## RhIr<sub>2</sub> (space group I4/mmm)
PET-OMat-S (machine-learned potential) results
volume per atom: 14.4 Å3/atom

## IrNiSi<sub>2</sub> (space group Pmm2)
BLYP results
volume per atom: 13.6 Å3/atom

## MgCdZn2S4 (space group I-42m)
HSE06 results
calculated minimum vertical band gap: 3.212 eV

## barium nickelate (space group P6₃mc), uniaxial [1-100] strain of +0.8%
MACE-MPA-0 (machine-learned potential) results
elastic strain energy: 0.394 meV per atom
uniaxial tensile stress (negative in compression): 1.221 GPa

## La<sub>3</sub>Y<sub>3</sub>Au<sub>4</sub>Zn<sub>2</sub> (space group I4/mmm)
r²SCAN+SOC results
N(E) within ~0.4 eV of E<sub>F</sub>: 0.701 states/eV per atom
mixing energy relative to Y<sub>3</sub>Au<sub>2</sub>Zn and La<sub>3</sub>Au<sub>2</sub>Zn in the P4/mmm structure: 25.21 meV per atom

## InAl<sub>3</sub>BiAs<sub>3</sub> (space group Pm)
HSE06 results
ΔH<sub>f</sub>: -0.38 eV atom⁻¹

## In<sub>3</sub>GaAs<sub>4</sub> (space group R3m), in the unit cell of In<sub>3</sub>GaP<sub>4</sub>
HISS results
calculated minimum vertical band gap: 1.156 eV
lab value: unstrained In0.75Ga0.25As (alloy, F-43m): band gap 0.57 eV (12 K, band-to-band photoluminescence peak)

## NiAs-type NbS, (10-10) in-plane biaxial strain of +1.5%
r2SCAN results
remark: without LO-TO splitting
ω<sub>max</sub>(Γ): 364 1/cm

## Fe<sub>2</sub>BC (space group Amm2)
HSE06 results
N(E) within ~0.2 eV of E<sub>F</sub>: 0.232 states/eV per atom
spin polarisation near the Fermi level: -20.93 %
maximum spin magnetic moment on a single atom: 3.336 Bohr magnetons

## TiAlO₃ (space group R-3), +1% biaxial strain parallel to (0001)
MACE-MPA-0 (machine-learned potential) results
volume per atom: 9.8 Å3/atom

## Zr<sub>3</sub>TiP<sub>2</sub>Te<sub>4</sub> (space group Pm)
vdW-DF2 results
ΔH<sub>f</sub>: -0.98 eV atom⁻¹

## KHCl2 (space group R-3m)
HSE06 results
calculated minimum vertical band gap: 6.676 eV